Calculated properties

Gd1 N4 Nb1 Si1 (Cc, no. 9) by DFT-r2SCAN -> volume per atom 14.6 Å³ per atom
calcium carbonate (C222$_1$, no. 20) by DFT-r2SCAN -> volume per atom 10.1 Å³ per atom [experimental value: CaCO3 (R-3c): volume = 12.27 Å³/atom (diffraction)]
MgO (Fm-3m) by r²SCAN+rVV10 -> volume per atom 9.2 Å³ per atom [experimental value: volume = 9.34 Å³/atom (300 K, diffraction)]
Bi1 Rh3 S6 (Pca2$_1$, no. 29) by r²SCAN+rVV10 -> volume per atom 18.2 Å³ per atom
Ca3LaMnBi5 (R-3m) by DFT-r2SCAN -> volume per atom 33.5 Å³ per atom
Mn2IrPd (I4/mmm) by DFT-r2SCAN -> volume per atom 14.2 Å³ per atom
Sc2O3 (R-3c), no spin by r²SCAN+rVV10 -> volume per atom 11.6 Å³ per atom [experimental value: Sc2O3 (Ia-3): volume = 11.92 Å³/atom (diffraction)]
Cu1 Fe1 Hf2 O6 (Pca2$_1$, no. 29) by r²SCAN+U -> volume per atom 13.1 Å³ per atom